First-principles data

GGA-PBEsol run on V4Mn (space group I4/m) finished: volume = 12.3 Å³ per atom
MEAM (force field) run on rhombohedral FeCo₂Ni₂ (space group R3m, rhombohedral), -1.5% equibiaxial strain in (0001) finished: volume = 11.0 Å³ per atom
evGW0@r2SCAN run on Hg2Cd4S3Se3 (space group P3m1) finished: calculated band gap = 0.84 eV
GGA-PBEsol run on CdSe (space group P42/mnm), +1.5% biaxial strain in the (100) plane finished: calculated smallest direct gap = 0.619 eV; vs measured: unstrained CdSe (hexagonal, P63mc): band gap = 1.8 eV
GGA-PBEsol run on Sn₂GeSe₆, nanosheet, under an in-plane biaxial strain of +1% finished: calculated band gap = 0.37 eV
r²SCAN run on tetragonal Rh₅Zn₄Al (space group P4/mmm, tetragonal) finished: volume = 13.3 Å³ per atom
EAM (force field) run on hexagonal TaCu₃ (space group P6̄m2, hexagonal) (remark: without LO-TO splitting) finished: highest zone-center phonon = 244 cm⁻¹
r2SCAN+rVV10 run on RhCu4Al5 (space group C2/m), +1.5% biaxial strain in the (010) plane finished: volume = 14.1 Å³ per atom
PBEsol+SOC run on cubic Ca₃IrO₆ (space group Fm3̄m, cubic) finished: largest spin moment on one atom = 0.021 μB
r²SCAN run on monoclinic ZnNbVO₆ (space group Cm, monoclinic), uniaxially strained by +2% along [100] finished: hole mass (harmonic mean over directions) = 1.673 m_e, energy relative to the unstrained cell = 1.779 meV/atom, uniaxial stress, positive in tension = 2.644 GPa
PBEsol+D3(BJ) run on tetragonal Na₂La₂SbCl₅ (space group I4/mmm, tetragonal), at 2 GPa finished: volume = 29.2 Å³ per atom
r2SCAN+rVV10 run on tetragonal RuCo₄Cu₄ (space group I4/mmm, tetragonal) finished: magnetic moment = 1.03 μB per atom
GGA-PBEsol run on rutile tin(IV) oxide (space group P4₂/mnm, tetragonal) finished: volume = 12.2 Å³ per atom; vs measured: volume = 11.92 Å³/atom (diffraction)
GGA-PBEsol run on ZrFeRhGa (space group F-43m) finished: elastic constant C44 = 94.83 GPa, Poisson's ratio (Hill average) = 0.302, longitudinal speed of sound in a polycrystal = 5.890 km/s, transverse speed of sound in a polycrystal = 3.135 km/s, elastic Debye temperature = 428.9 K
r²SCAN run on tetragonal CoIrNi₄Zn₂C₂ (space group I4/mmm, tetragonal) finished: density = 9.812 g/cm³, mean distance to the nearest neighbour = 2.032 Å, lattice constant a = 5.339 Å, lattice constant c = 7.607 Å, mean distance from the Ir site to its 2 nearest neighbours = 1.993 Å
r²SCAN run on monoclinic SrCd₂Br₆ (space group C2/m, monoclinic) finished: electron effective mass = 0.37 electron masses
HSE06 run on rhombohedral Ga₄AlInN₆ (space group R3, rhombohedral), +1% equibiaxial strain in (112̄0) finished: calculated smallest direct gap = 2.893 eV, energy relative to the unstrained cell = 2.637 meV/atom, mean in-plane stress, positive in tension = 3.630 GPa
RPA@r2SCAN run on trigonal CaV₂O₆ (calcium metavanadate) (space group P3̄1m, trigonal) finished: formation energy = -2.56 eV per atom; vs measured: CaV2O6 (C2/m): formation enthalpy = -2329 kJ/mol (298 K, Kubaschewski's thermochemical tables)
r2SCAN+D3(BJ) run on monoclinic Sc₄Sb₂Se₉ (space group Cm, monoclinic) finished: calculated smallest direct gap = 0.976 eV
SevenNet-0 (machine-learned potential) run on trigonal InAl₅NAs₅ (space group P3m1, trigonal) finished: formation energy = -0.29 eV per atom
LDA run on rhombohedral KBiSTe (space group R3m, rhombohedral) finished: volume = 30.1 Å³ per atom
GW (G0W0 from HSE06) run on monoclinic AgCdAlTe₃ (space group Cm, monoclinic), +0.8% equibiaxial strain in (001) finished: calculated smallest direct gap = 1.605 eV
PBEsol+D3(BJ) run on Al3BN2P2 (space group P3m1) (remark: doubtful: it includes the strain energy of another functional's geometry) finished: formation energy = -0.69 eV per atom
HSE12 run on Rh2Ga2Sn (space group P-3m1) finished: calculated band gap = 0.00 eV